Within HSE06@PBE, the (001) ordered Si0.5Ge0.5 surface (Pmma) (slab thickness 5.5 Å, H-passivated) is found to have a calculated direct band gap of 2.616 eV.
The (11-20) surface of PbSnSeTe (R3m) (8.9 Å film) was studied in HSE06@PBE, where its calculated direct band gap equals 1.317 eV.
the (11-20) LiNbO3-type LiTaO3 surface (10.4 Å thin film) was studied in DFT (PBE), where its calculated direct band gap equals 3.526 eV. Experimentally, bulk LiTaO3 (R3c) has a smallest direct gap of 4.9 eV (298 K).
A 2D sheet of alpha-SnSe (Pnma) (3L) was studied in optB86b-vdW, where its calculated direct band gap equals 0.897 eV. Measurements on bulk SnSe (orthorhombic, Pnma) find a smallest direct gap of 1.2 eV (300 K).
the (11-20) LiAlS2 surface (R3m) (7.6 Å thin film) was studied in DFT (PBE), where its calculated direct band gap equals 2.595 eV.
ordered In0.5Al0.5Sb (P3m1) was studied in HSE06@PBE, where its calculated direct band gap equals 1.066 eV.
Within vdW-DF-cx, a 2D sheet of In6Se5S (Cm) (2L) is found to have a calculated direct band gap of 1.200 eV.
Within HSE06@PBE, the (010) Si2GeN4 surface (P21/m) (7.4 Å thin film) is found to have a calculated direct band gap of 2.340 eV.
Within HSE06@PBE, In2O3 (C2/m) is found to have a calculated direct band gap of 2.498 eV. In experiments on In2O3 (cubic, Ia-3), the band gap is 2.8 eV.
Within hybrid DFT (HSE06), a 2D sheet of orthorhombic GeS (3L) is found to have a calculated direct band gap of 2.186 eV. When bulk GeS (Pnma) is measured, the smallest direct gap is 1.59 eV (single crystal, 295 K, photoreflectance).
The (11-20) surface of Mg5S4Se (R3m) (8.1 Å film) was studied in hybrid DFT (HSE06), where its calculated direct band gap equals 4.050 eV.
Within HSE06@PBE, ordered In0.5Al0.5P (Cm) is found to have a calculated direct band gap of 2.385 eV. Experiment gives In0.5Al0.5P (alloy, F-43m) a smallest direct gap of 2.69 eV (film, 5 K).
Within HSE06@PBE, the (001) Ir2SbAsS2 surface (P21) (11.8 Å thin film) is found to have a calculated direct band gap of 1.027 eV.
Within DFT (PBE), ordered PbS0.5Te0.5 (R-3m) is found to have a calculated direct band gap of 0.659 eV.
Within HSEsol, the (111) K2PtCl6-type Rb2TiCl6 surface (5.9 Å thin film) is found to have a calculated direct band gap of 3.593 eV.
A sheet of BN (P-6m2) (1 layer) was studied in PBE0@PBE, where its calculated direct band gap equals 6.866 eV. Experiment gives BN (hexagonal (h-BN), P63/mmc) a smallest direct gap of 6.4 eV (film, 300 K, photocurrent spectroscopy).